Computed values

compound & symmetry & case & functional & remark & result & experimental value \\
\hline
WO3 & Pm-3m & neutral O vacancy, 32-atom cell, W-rich & DFT-PBE & - & formation energy 0.5 eV & - \\
S$_{2}$SeSn$_{2}$Te & P3m1, trigonal & As substitutional on Te, 1 out of 4 & DFT (LDA) & - & density of states within about 0.4 eV of the Fermi level 0.257 states/eV per atom & - \\
antifluorite BBe$_{2}$ & - & (111) face, 10.6 Å thick layer & r2SCAN+D3(BJ) & - & work function 4.5 eV & - \\
ZB AsGa & - & neutral native As interstitial, 32 atoms/cell & DFT-PBEsol & doubtful & net spin moment of the cell 0.904 μB & - \\
D022 VAl3 & I4/mmm & (100) surface, 9.4 Å film & DFT (r2SCAN) & - & theoretical band gap 0.0 eV & - \\
NbSe$_{8}$W$_{3}$ & Pmm2, orthorhombic & Bi substitutional on W (site 3 of 3), 1 out of 6 & r2SCAN+rVV10 & - & density of states within about 0.4 eV of the Fermi level 0.397 states/eV per atom & - \\
GeN$_{2}$OSi & Cc, monoclinic & - & DFT-PBE & - & formation energy -1.1 eV per atom & - \\
BiSSbTe$_{2}$ & R3m, rhombohedral & sheet, 3 monolayers & DFT (LDA) & doubtful & electron affinity 4.1 eV & - \\
3R-MoS$_{2}$ & - & - & DFT (LDA) & - & volume 17 Å³ per atom & volume 17.61 Å³/atom (diffraction) \\
vaesite (NiS$_{2}$) & - & (110) face, 5.9 Å thick layer & DFT (r2SCAN) & - & work function 5.2 eV & - \\
Pd$_{2}$Si & P$\bar{6}$2m, hexagonal & - & DFT-PBEsol & - & volume 14 Å³ per atom & volume 13.94 Å³/atom (diffraction) \\
GeSeSnTe & P4mm, tetragonal & (110) face, 8.9 Å thick layer & HSE06@PBE & doubtful: the step to a band edge, which was taken from another method's bands, may not hold here & theoretical band gap 0.9 eV & - \\
TiSnS2TeSe & - & sheet & DFT-PBE & doubtful & work function 5.5 eV & - \\
Ir$_{2}$O$_{8}$RuW & Cmmm, orthorhombic & neutral C interstitial defect, 24 atoms/cell & DFT-PBE & - & largest shift of a host atom 0.870 Å & - \\
C49 Si$_{2}$Ti & - & (001) face, 3.6 Å thick layer & DFT-PBEsol & - & density of states within about 0.2 eV of the Fermi level 0.708 states/eV per atom & - \\
Cd$_{5}$S$_{3}$Se$_{2}$ & R3m, rhombohedral & Cl substitutional on S (site 1 of 3), 16.7% Cl doping & DFT-PBEsol & - & theoretical gap between filled and empty levels 0.000 eV & - \\